1. beta-Y₂Si₂O₇, (001) plane strained biaxially by -2%: HSE06 hybrid DFT calculated bandgap 6.79 eV
2. HfIn (P21/m), on the lattice of NbIn: MS2 calculated bandgap 0.00 eV
3. Na₂CdGeSe₄ (I4̄2m): HSE06 hybrid DFT calculated bandgap 2.37 eV
4. CaAl₂S₄ (I422), in the SrAl₂S₄ lattice: HSE06 hybrid DFT calculated bandgap 4.57 eV [measured: CaAl2S4 (Fddd): optical gap 4.83 eV (at 13 K, by optical absorption, on a single crystal)]
5. ordered Cd₀.₂₅Zn₀.₇₅O (P4̄m2), [001] axis strained uniaxially by +1%: HLE17 calculated bandgap 1.70 eV [measured: Cd0.25Zn0.75O (alloy, P63mc): band gap 2.46 eV (film, near-band-edge luminescence)]
6. Cd₃SeS₂ (Cmc2₁): HSE06 hybrid DFT calculated bandgap 2.00 eV
7. In5GaAl2O12 (P1), +3% biaxial strain in the (100) plane: HSE06 hybrid DFT calculated bandgap 3.12 eV
8. W₂TaMo₃ (P2/m): HSE06 hybrid DFT calculated bandgap 0.00 eV
9. Tl₃VSe₄ (I4̄3m): mBJ calculated bandgap 1.80 eV
10. HfMoS3Te (P3m1): mBEEF calculated bandgap 0.00 eV
11. PtZnAg₂ (P6̄m2): r2SCAN meta-GGA calculated bandgap 0.00 eV
12. CaCdF₄ (P4/mmm), 1/1 superlattice: AK13 calculated bandgap 6.37 eV
13. H2SO4 (C2/c): HSE06+D3(BJ) calculated bandgap 8.42 eV
14. ordered Ta₀.₅Nb₀.₅Al₂ (F4̄3m): WC calculated bandgap 0.00 eV
15. ordered Mg₀.₈Zn₀.₂Se (R3m), +3% strain along [11̄00], no Poisson relaxation: r2SCAN meta-GGA calculated bandgap 2.36 eV
16. ordered Na₀.₅Li₀.₅BeSb (C2/m): B3LYP calculated bandgap 1.92 eV
17. Mg₂NiZn₃ (R3̄m): DFT (PBEsol) calculated bandgap 0.00 eV
18. TiNbVW (F-43m): HSE06 hybrid DFT calculated bandgap 0.00 eV
19. Mg2Cd3S5 (R-3m), -2% biaxial strain in the (10-10) plane: DFT (PBEsol) calculated bandgap 0.93 eV
20. AgAlSe₂ (P4₂/m): r2SCAN meta-GGA calculated bandgap 2.84 eV [measured: AgAlSe2 (I-42d): band gap 2.55 eV]
21. TiAgSn (P6₃/mmc): HSE06 hybrid DFT calculated bandgap 0.00 eV
22. BaCaSi4 (I-4m2): SOGGA calculated bandgap 0.00 eV
23. PbZnO₂ (Pnma), at p = 8 GPa: DFT (PBEsol) calculated bandgap 1.48 eV
24. NbPt (P2/m), on the lattice of NbCu: HISS calculated bandgap 0.00 eV [measured: unstrained NbPt (phase not stated): band gap 0 eV (a metal, no gap)]